Computed values

With SevenNet-l3i5 (machine-learned potential), we obtain for the (100) surface of Co2PtNi8 (C2/m) (6.1 Å film) a surface energy per unit area of 2.78 J/m2.
Calculations on the (10-10) surface of ZnRhF6 (R-3) (4.3 Å film) with r2SCAN meta-GGA yield a magnetic moment per atom of 0.12 μB/atom.
Calculations on the (100) orthorhombic Rh₃MnSc₂ surface (Cmmm) (t_film = 4.4 Å) with r2SCAN meta-GGA yield a surface energy per unit area of 1.81 J/m2.
Calculations on cubic IrCo₃Ti₄As₄ (P4̄3m) with SevenNet-l3i5+D3(BJ) (machine-learned potential) yield a formation energy of -0.82 eV atom⁻¹.
Calculations on a sheet of Ga4Se3S (Cm) (1 layer) with rev-vdW-DF2 (remark: doubtful) yield an electron affinity of 4.17 eV.
Calculations on Cu incorporated on the Ca sublattice in orthorhombic CaTeO₄ (Pbcn) (substituted fraction x = 1/8) with DD-PBE0 (remark: doubtful) yield a calculated largest eigenvalue gap in the neighborhood of the Fermi level of 5.064 eV.
With r2SCAN meta-GGA, we obtain for the (100) tetragonal Ni₂CoW surface (I4/mmm) (t_film = 5.2 Å) (remark: doubtful: the cells may be in different spin or electronic states, so their differences needn't come from the stated change) a surface energy per unit area of 2.87 J/m2.
With DFT (PBEsol), we obtain for Al incorporated on the vanadium sublattice in AlB2-type VB₂ (P6/mmm) (substituted fraction x = 1/8) a DOS near EF (about ±0.4 eV) of 0.381 states/eV per atom.
Calculations on the (001) surface of YIrGa (Pnma) (7.7 Å film) with r2SCAN meta-GGA yield a surface energy per unit area of 1.57 J/m2.
Calculations on a neutral In vacancy defect (next to 4 As) in trigonal Ga₂In₂PAs₃ (P3m1) (32-atom supercell, elemental reference states) with r2SCAN meta-GGA (remark: doubtful) yield an energy of formation of 3.19 eV.
Calculations on the (001) surface of PtAg8 (I4/mmm) (4.0 Å film) with HISS (remark: doubtful) yield a work function φ of 4.53 eV.
Calculations on a neutral Ga vacancy defect (next to 4 As) in rhombohedral Ga₄In₃P₄As₃ (R3m) (42-atom supercell, elemental reference states) with OFR2 (remark: doubtful: it includes the strain energy of another functional's geometry) yield an energy of formation of 2.45 eV.
With DFT (PBEsol), we obtain for a neutral Mn vacancy defect in rhombohedral GaIrRuMn (R3m) (32-atom supercell, elemental reference states) an energy of formation of 1.88 eV.
Calculations on a neutral Mg self-interstitial in cubic LaMg₄Sr (F4̄3m) (24-atom supercell, elemental reference states) with r2SCAN meta-GGA yield an energy of formation of 2.03 eV.
With DFT (PBEsol), we obtain for the (112̄0) hexagonal SnAgSc surface (P6̄m2) (t_film = 7.0 Å) a surface energy per unit area of 1.20 J/m2.
With r2SCAN meta-GGA, we obtain for ScBiS2 (C2/c) a cell volume per atom of 24.8 Å3/atom.
With r2SCAN+D3(BJ), we obtain for a 2D sheet of trigonal InGeS₃ (P3̄1m) (N = 2 layers) a cleavage energy of 0.28 J/m2.
With r2SCAN+D4, we obtain for the (100) monoclinic In₃AsSb₂ surface (C2/m) (t_film = 9.1 Å) a surface energy per unit area of 0.43 J/m2.
Calculations on the (101̄0) trigonal In₂Ti₆N surface (P3̄m1) (t_film = 20.4 Å) with DFT (PBEsol) yield a work function φ of 4.21 eV.
With SOGGA, we obtain for Ta substituting for Ti (site 3 of 3) in Li2Ti3O7 (P21/m) (1 in 12) (remark: doubtful: it includes the strain energy of another functional's geometry) a substitutional energy of 1.49 eV.
Calculations on trigonal CoNbTe₂ (P3m1) with r2SCAN+D3(BJ) yield a cell length a of 3.983 Å, a lattice constant c of 6.844 Å, a density ρ of 7.190 g cm⁻³, a mean nearest-neighbour distance of 2.495 Å and an average interlayer distance d of 6.844 Å.
Calculations on Hf2CoNi6 (C2/m) with r2SCAN meta-GGA yield a formation energy of -0.39 eV atom⁻¹.
With HSE06 hybrid DFT, we obtain for the (100) surface of BiSb3Te6 (Imm2) (4.3 Å film) (remark: doubtful: it includes the strain energy of another functional's geometry) a surface energy per unit area of 0.09 J/m2.
Calculations on orthorhombic MgSiN2 (Pna21) with v2-sregTM yield a calculated largest eigenvalue gap in the neighborhood of the Fermi level of 4.302 eV and a calculated ε(lowest unoccupied) − ε(highest occupied) of 4.302 eV. When MgSiN2 (Pna21) is measured, the band gap is 5.6 eV (wurtzite-type superstructure, orthorhombic, powder, X-ray absorption and emission spectroscopy).
Calculations on Mg2Hf2ZnCd3 (Fmmm) with PET-OMat-S (machine-learned potential) yield a cell volume per atom of 20.5 Å3/atom.
Calculations on orthorhombic AuNbTa₄ (Amm2) with r2SCAN meta-GGA yield an average nearest-neighbor distance around Ta (CN = 8) of 2.845 Å.
Calculations on the (101) tetragonal Bi₂U surface (P4/nmm) (t_film = 7.9 Å) with DFT (PBEsol) (remark: not the ground state; doubtful) yield a mean nearest-neighbour distance of 3.099 Å, a film thickness t from the outermost nuclear positions of 6.795 Å and a separation of the closest pair of atoms of 3.042 Å.
Calculations on neutral antisite Ge on the Al sublattice (site 1 of 3) in orthorhombic Al₅Ge (Cmmm) (supercell of 36 atoms) with DFT (PBEsol) yield a DOS near EF (about ±0.4 eV) of 0.402 states/eV per atom.
Calculations on Ni substituting for Co (next to 6 Fe and 2 Mn) in MnFe5Co6 (C2/m) (1 in 12) with DFT (PBEsol) yield a cell length a of 6.873 Å, a b-axis lattice constant of 11.92 Å, a lattice constant c of 3.968 Å, a doped-site bond distance d_avg, averaged over the 8 nearest neighbours of 2.445 Å and a volume change per atom of 0.043 %.
Calculations on the (0001) surface of Nb3C2 (R-3c) (12.5 Å film) with r2SCAN meta-GGA yield a surface energy per unit area of 3.33 J/m2.
Calculations on tetragonal Al₂InZn₂ (I4/mmm) with r2SCAN+SOC yield a cell volume per atom of 18.3 Å3/atom.
Calculations on Zr2ScPt3Zn3 (Amm2) with r2SCAN meta-GGA yield a bulk modulus B of 148 GPa.